Simulation summary

MnBi (P63/mmc) by SevenNet-l3i5 (machine-learned potential) → mean atomic volume 23.3 A^3/atom; vs experimental value: volume 24.50 Å³/atom (diffraction)
MnP-type NiSi, under 5 GPa by PET-MAD-S 1.6 (machine-learned potential) → mean atomic volume 11.6 A^3/atom; vs experimental value: NiSi (Pnma) at ambient pressure: volume 12.10 Å³/atom (diffraction)
orthorhombic SnCaHf$_2$O$_6$ (Amm2) by PBE (remark: without LO-TO splitting) → top zone-centre optical mode 759 cm^-1
tetragonal TiSi$_2$C$_3$ (I$\bar{4}$m2) by r2SCAN → mean atomic volume 11.3 A^3/atom
ZnSnPAs (I212121), -3% biaxial strain in the (001) plane, other dimensions held by PBE → nearest-neighbor distance averaged over all atoms 2.416 angstrom, shortest Zn–neighbor distance in the first coordination shell 2.347 angstrom, longest Zn bond length in the first coordination shell 2.441 angstrom
rhombohedral K$_2$CaC$_2$O$_6$ (R$\bar{3}$m), (0001) plane strained biaxially by +3% by r2SCAN → CBM effective mass 0.93 m_0
Ag3In3SnSb (Pmm2), -1.2% uniaxial strain along [010] by MACE-MPA-0 (machine-learned potential) → strain energy 0.236 meV/atom, uniaxial stress (+ tensile, − compressive) -0.269 GPa
L10 NiCu, (100) in-plane biaxial strain of +4.5%, no out-of-plane cell relaxation by PET-OMAD-S (machine-learned potential) (remark: without LO-TO splitting) → top zone-centre optical mode 233 cm^-1
wurtzite InAs (P6$_3$mc) by PET-OMat-S (machine-learned potential) → lowest zone-center optical phonon frequency (negative if imaginary) 40.68 cm^-1
TiZn2Ge (P4/mmm) by PBEsol → enthalpy of formation -0.34 eV per atom
rhombohedral InNO$_3$ (R3m) by PBE → direction-averaged hole mass m$_h$ (harmonic mean) 1.697 m_0, arithmetic mean of the Voigt and Reuss shear moduli 4.18 GPa, Young's modulus (Voigt–Reuss–Hill average) 11.52 GPa, highest Gamma-point phonon wavenumber of the calculated cell 1284 cm^-1, Poisson's ratio (Voigt–Reuss–Hill average) 0.378, polycrystalline longitudinal elastic wave velocity v$_l$ 2.546 km/s
zinc-blende ZnO, (111) plane strained biaxially by +2% by PBEsol+D3(BJ) → theoretical minimum direct band gap 0.729 eV; vs experimental value: unstrained ZnO (zinc blende, F-43m): band gap 3.27 eV
cubic ordered NiAl$_{0.75}$In$_{0.25}$ (Im$\bar{3}$m) by PET-OMat-S (machine-learned potential) → bulk modulus B 148 GPa
tetragonal WGe$_2$ (I4/mmm) by MACE-MPA-0 (machine-learned potential) → mean atomic volume 15.5 A^3/atom
tetragonal ordered Ge$_{0.5}$Sn$_{0.5}$O (P4/nmm) by rev-vdW-DF2 → mean atomic volume 16.2 A^3/atom
orthorhombic Fe$_3$CoPt$_3$Ni$_5$ (Pmm2), (001) plane strained biaxially by +2% by PBEsol → electronic density of states near the Fermi level (within about 0.4 eV) 0.910 states/eV per atom, electron spin polarization in an energy window around E$_F$ -51.93 %, maximum local spin moment 2.954 μB, strain energy 8.752 meV/atom, average in-plane stress (σ$_{xx}$ + σ$_{yy}$)/2 (tensile > 0) 5.487 GPa